First-principles data

| Crystal | Symmetry | System | Method | Calculated direct band gap [eV] | experiment |
|---|---|---|---|---|---|
| ordered Sc0.6Ga0.4N | I4/mmm, #139 | - | DFT-LDA | 0.356 | - |
| Pb3SnS4 | P4mm, #99 | - | HSE06@PBE | 1.088 | - |
| low quartz (SiO2) | - | biaxially strained by -1% in the (0001) plane | GGA-PBE | 6.422 | unstrained SiO2 (P42/mnm): optical gap = 8.75 eV (single crystal, 290 K, optical absorption threshold) |
| Y3TlZnP4 | P-43m | at 3 GPa | GGA-PBE | 1.730 | - |
| KCaCO3F | P-6m2, #187 | biaxially strained by +1% in the (0001) plane | revTPSS | 4.808 | - |
| MgCd2Te3 | P3m1 | +2.4% uniaxial strain along [11-20], other dimensions held | GGA-PBEsol | 0.885 | - |
| CdInScO4 | R3m, #160 | - | r²SCAN | 1.731 | - |
| Ga2AlAs3 | Imm2, #44 | biaxially strained by +2% in the (001) plane | PBE0@PBE | 1.993 | - |